DFT results

r2SCAN meta-GGA predicts that a (0 1 0)-oriented Pd1 Pt1 Si2 surface in No. 31 (16.6 Å film) has a vacuum work function of 5.0 eV.
Measurements on Co (hcp, P63/mmc) find a work function of 5.1 eV ((0001) face, 300 K, photoemission). r2SCAN meta-GGA predicts that a (0001)-oriented dhcp Co surface in No. 194 (9.9 Å film) has a vacuum work function of 5.1 eV.
Measurements on NiSi (Pnma) find a work function of 4.84 eV (approximate value). RPBE gives a (1 0 0)-oriented orthorhombic NiSi surface in No. 62 (10.2 Å film) a vacuum work function of 4.6 eV.
optB88-vdW predicts that a (0001) thin film of Al2 O3 (about 9 Å thick, with V for the outermost Al) has a vacuum work function of 3.2 eV.
SCAN predicts that a (010) thin film of ordered Ta<sub>0.5</sub>Nb<sub>0.5</sub> (about 14 Å thick ({110} on the underlying cubic axes)) has a vacuum work function of 4.7 eV.
GGA-PBE gives a (101) thin film of Cu1 Ni1 (about 8 Å thick ({111} on the underlying cubic axes), with Ru for the outermost Cu) a vacuum work function of 5.4 eV.
GGA-PBE gives a sheet of HfSn2Te2S3Se (remark: doubtful) a vacuum work function of 5.3 eV.
r2SCAN meta-GGA predicts that an isolated sheet of Br2 Ga1 Ni1 S2 in No. 25 (1 layer) (remark: doubtful) has a vacuum work function of 5.9 eV.
DFT-LDA predicts that a (0 0 1)-oriented rocksalt YS surface in No. 225 (5.5 Å film) has a vacuum work function of 3.0 eV.
Experiment gives CrSi (P213) a work function of 3.47 eV (298 K). GGA-PBEsol predicts that the (001) surface of CrSi in P213 (4.5 Å film) (remark: doubtful) has a vacuum work function of 4.7 eV.
In experiments on NbSe2 (P63/mmc), the work function is 5.9 eV. PBE+D3(BJ) predicts that a sheet of 1T-NbSe2 in P-3m1 (1 layer) has a vacuum work function of 4.9 eV.
r2SCAN meta-GGA gives the (100) surface of GdRuPdSi2 in I-4m2 (6.1 Å film) a vacuum work function of 4.1 eV.
Measurements on TiSi2 (Fddd) find a work function of 3.95 eV. DFT-LDA predicts that the (001) surface of C54 TiSi2 in Fddd (10.7 Å film) has a vacuum work function of 3.7 eV.
GGA-PBE gives a (1 0 0)-oriented D022 NbPd<sub>3</sub> surface in No. 139 (5.9 Å film) a vacuum work function of 4.6 eV.
DFT-LDA gives a (1 0 0)-oriented Ta2 W1 surface in No. 69 (4.8 Å film) a vacuum work function of 3.4 eV.
r2SCAN meta-GGA gives the (010) surface of WMo4C5 in Amm2 (21.7 Å film) a vacuum work function of 4.2 eV.
GGA-PBEsol predicts that a (0 1 0)-oriented Hf1 Ta3 surface in No. 65 (7.1 Å film) has a vacuum work function of 4.6 eV.
DFT-LDA gives a (10-10)-oriented Ni1 Sn2 Zn1 surface in No. 164 (3.6 Å film) a vacuum work function of 4.5 eV.
GGA-PBEsol predicts that the (001) surface of CdO in Fm-3m (9.4 Å film) (remark: doubtful) has a vacuum work function of 5.0 eV.
GGA-PBE predicts that a (0001)-oriented Ga3 Pt2 surface in No. 164 (10.4 Å film) has a vacuum work function of 4.2 eV.
GGA-PBEsol predicts that a (1 0 0)-oriented N2 V1 W1 surface in No. 44 (7.0 Å film) has a vacuum work function of 4.6 eV.
rev-vdW-DF2 predicts that a (11-20)-oriented C2 Si1 W1 surface in No. 160 (9.3 Å film) has a vacuum work function of 4.8 eV.
DFT-LDA predicts that a sheet of Fe4S2TeSe (remark: doubtful) has a vacuum work function of 4.8 eV.
GGA-PBE predicts that the (100) surface of HfTiGe2Si2 in C2 (4.3 Å film) has a vacuum work function of 4.2 eV.
r2SCAN meta-GGA gives Ga substituting for Ge in a sheet of GeS2 (25% Ga) a vacuum work function of 6.2 eV.
GGA-PBEsol predicts that the (110) surface of L10 NiFe in P4/mmm (14.0 Å film) has a vacuum work function of 4.7 eV.
Experimentally, B2 Nb3 (P4/mbm) has a work function of 3.37 eV (298 K). GGA-PBE predicts that a (1 0 0)-oriented B2 Nb3 surface in No. 127 (9.2 Å film) has a vacuum work function of 3.5 eV.
GGA-PBE predicts that a (1 0 0)-oriented Nb1 W1 surface in No. 65 (8.1 Å film) has a vacuum work function of 3.9 eV.
GGA-PBEsol gives a (0 1 0)-oriented Ge1 Si1 W1 surface in No. 63 (12.1 Å film) a vacuum work function of 4.4 eV.
DFT-LDA predicts that the V<sub>Se</sub> (q = 0) defect in a sheet of Hf1 S1 Se1 (36-atom cell) has a vacuum work function of 5.1 eV.
optB88-vdW predicts that an isolated sheet of Se1 Te1 Zr1 in No. 156 (2 layers) (remark: doubtful) has a vacuum work function of 5.0 eV.
GGA-PBEsol predicts that a (11-20)-oriented Ca1 Mn2 P2 surface in No. 164 (7.5 Å film) has a vacuum work function of 3.7 eV.